Calculated properties

Formula & Space group & Case & Theory & Remark & Calculated band gap [eV] & lab value \\
\hline
WMoSe6 & P4mm & - & LDA & - & 0.0 & - \\
Nb2CoNi & Pmmm & on the lattice of Mo2CoNi & PBE & - & 0.0 & - \\
ordered Ge0.5Si0.5C & P3m1 & P3m1 order with 12% unlike pairs & HSE06@PBE & - & 2.7 & - \\
Nb4C3N & P-6m2 & - & PBE & - & 0.0 & - \\
PbCdTe2 & R-3m & +1.5% biaxial strain in the (0001) plane, other dimensions held & LDA & - & 0.0 & - \\
cubic GeTe & Fm-3m & - & GW (G0W0@LDA) & - & 0.4 & GeTe (amorphous): optical gap 0.7 eV (amorphous) \\
Al3GaO6 & R-3 & R-3 order with 50% unlike pairs & PBE & - & 4.9 & Al3GaO6 (alloy, R-3c): band gap 7.88 eV (film, XPS energy-loss onset) \\
ordered ZnIn0.5Al1.5O4 & R-3m & - & HSE06 & - & 4.6 & - \\
Mg6AuAg & P4/mmm & P4/mmm order with 67% unlike pairs & PBEsol & - & 0.0 & - \\
Ca6Sb3Br2Cl & P31m & - & PBE0@PBE & - & 2.7 & - \\
Ba3HfTi2O9 & Cmm2 & - & rVV10 & - & 2.2 & - \\
SnW2MoS8 & P3m1 & -3% uniaxial strain along [11-20] & MS2 & doubtful: the gap is so narrow that the bands may be crossed or inverted & 0.1 & - \\
Cu3TeS3Cl & R3m & +3% shear strain between [1-100] and [11-20] & HSE06 & - & 1.7 & - \\
K5AgS3 & P-62m & -1.5% biaxial strain in the (0001) plane & HSE06@PBE & - & 2.1 & - \\
perovskite KNiF3 & - & - & HSE06 & - & 6.2 & band gap 6.2 eV (cubic perovskite, approximate value) \\
ordered CaTi0.5Zr0.5O3 & P4/mmm & at 8 GPa & r2SCAN & - & 3.0 & - \\